DFT results

monoclinic Li3Al2Bi2 (C2/m), -1.6% biaxial strain in the (100) plane by DFT-PBEsol (remark: doubtful) → energy relative to the unstrained cell 1.909 meV/atom
HfV3O8 (Pm) by DFT-PBEsol → magnetic moment 0.2 μB per atom
orthorhombic ordered InTe0.5S0.5 (Fmmm), +1% biaxial strain in the (010) plane by DFT-r2SCAN → energy relative to the unstrained cell 1.050 meV/atom, mean in-plane stress, positive in tension 0.583 GPa
tetragonal In2GaAlP4 (P-4m2) by DFT-PBEsol → formation energy -0.3 eV per atom
trigonal ordered In0.5Ga0.5N (P3m1) by rSCAN → hole mass (harmonic mean over directions) 0.203 m_e
BiNbTe4 (P21/m), at 2 GPa by r2SCAN+D3(BJ) → lattice constant a 6.686 Å, lattice constant b 3.683 Å, lattice constant c 13.89 Å, density 7.887 g/cm³, mean distance to the nearest neighbour 2.856 Å, shortest distance from Te to its first shell of neighbours 2.754 Å
trigonal HgZn2S2Se (P3m1) by DFT-PBEsol → hole mass (harmonic mean over directions) 0.185 m_e, shear modulus (Hill average) 24.42 GPa, Young's modulus (Hill average) 65.30 GPa, elastic constant C11 102.1 GPa, elastic constant C12 47.71 GPa
pretulite (ScPO4) by MACE-MPA-0 (machine-learned potential) → volume 11 Å³ per atom; vs measured: volume = 10.50 Å³/atom (diffraction)
monoclinic GeSi2N4 (Pm), +1% biaxial strain in the (001) plane by DFT-PBE → volume 12 Å³ per atom
monoclinic SrGa2As2 (P21/c), -3% biaxial strain in the (001) plane by revPBE+D3(BJ) → electron effective mass 0.29 electron masses
monoclinic ordered PbS0.375Se0.625 (Pm) by optB88-vdW (remark: doubtful) → hole mass (harmonic mean over directions) 0.131 m_e
GeBi2Sb2Te7 (P-3m1), -3.6% biaxial strain in the (0001) plane, other dimensions held by MS2 → calculated band gap 0.0 eV
tetragonal Pb2HfTiO6 (P4/mmm) by DFT (LDA) → volume 13 Å³ per atom
Sc3In2N5 (C2/m), +0.5% uniaxial strain along [001] by DFT-PBEsol (remark: doubtful: the differences between the cells may be largely numerical noise or rounding) → electron effective mass 0.50 electron masses
orthorhombic Ti3Cu2Ru (Pmmn) by PW91 → formation energy -0.2 eV per atom
rhombohedral Al4NP3 (R3m), on the lattice of Ga4NP3 by GFN1-xTB (tight binding) → bulk modulus 58 GPa
tetragonal YInN2 (P4/mmm), +2% biaxial strain in the (001) plane by DFT-PBE → density of states at the Fermi level 0.039 states/eV per atom, energy relative to the unstrained cell 9.048 meV/atom, mean in-plane stress, positive in tension 5.097 GPa
GeO (Cmce) by r2SCAN+rVV10 (remark: doubtful: it includes the strain energy of another functional's geometry) → formation energy -1.0 eV per atom; vs measured: GeO (phase not stated): formation enthalpy = -262 kJ/mol, or -1.36 eV/atom (298 K)
orthorhombic Ba2InNbO6 (Amm2) by TPSS → calculated band gap 1.9 eV
monoclinic ordered Ta0.25Nb0.75Sb (C2) by DFT-PBEsol → density 9.489 g/cm³, mean distance to the nearest neighbour 2.774 Å, lattice constant a 5.240 Å, lattice constant b 12.07 Å, lattice constant c 5.240 Å, β of the conventional cell 90.26 °
VReS4, nanosheet, +2% biaxial strain in its plane by DFT-r2SCAN → electron affinity 4.9 eV
tetragonal PdNiGeSi (P4mm) by PET-OMat-S (machine-learned potential) → shear modulus (Hill average) 43.55 GPa, Young's modulus (Hill average) 118.4 GPa, elastic constant C11 153.2 GPa, elastic constant C12 134.3 GPa, elastic constant C13 115.4 GPa, elastic constant C33 241.0 GPa
orthorhombic SnSi5C4Ge2 (Pmm2) by DFT-PBE → volume 15 Å³ per atom
tetragonal Cu3Ag3Sn2 (P4mm), at 10 GPa by RPBE → density of states within about 0.2 eV of the Fermi level 0.288 states/eV per atom
cubic Be4CuAl (F-43m), -4.5% biaxial strain in the (110) plane by CHGNet 0.3.0 (machine-learned potential) → volume 9 Å³ per atom
tetragonal ordered In0.5Al0.5N (I-42d) by PET-OMat-S (machine-learned potential) → energy relative to the Cm structure -64.20 meV/atom
wurtzite Si0.5Ge0.5, -4.5% uniaxial strain along [11-20], other dimensions held by GFN1-xTB (tight binding) (remark: without LO-TO splitting) → highest zone-center phonon 366 cm⁻¹; vs measured: Si0.5Ge0.5 (diamond-type random alloy, Fd-3m): highest zone-centre phonon = 490 cm⁻¹ (film, 300 K, Raman scattering)
trigonal ordered In0.5Ga0.5P (P3m1), +1.6% biaxial strain in the (0001) plane, other dimensions held by r2SCAN+D3(BJ) → calculated smallest direct gap 0.915 eV; vs measured: unstrained In0.5Ga0.5P (alloy, F-43m): band gap = 1.9 eV (298 K, direct, random alloy (disordered Ga/In))
tetragonal ordered InP0.2As0.8 (I-4m2), +3% uniaxial strain along [110], other dimensions held by PET-OMat-S (machine-learned potential) → energy relative to the unstrained cell 6.074 meV/atom, uniaxial stress, positive in tension 2.182 GPa
B2 TiCo by DFT-PBE (remark: doubtful) → density of states within about 0.2 eV of the Fermi level 0.904 states/eV per atom, mean Fermi velocity 3.395 10⁵ m/s, largest spin moment on one atom 0.948 μB
orthorhombic ordered In0.8Ga0.2P (Imm2) by DFT (LDA) → volume 24 Å³ per atom
LuYO3 (P3m1), +2% biaxial strain in the (0001) plane by DFT-PBEsol → energy relative to the unstrained cell 9.190 meV/atom, mean in-plane stress, positive in tension 5.777 GPa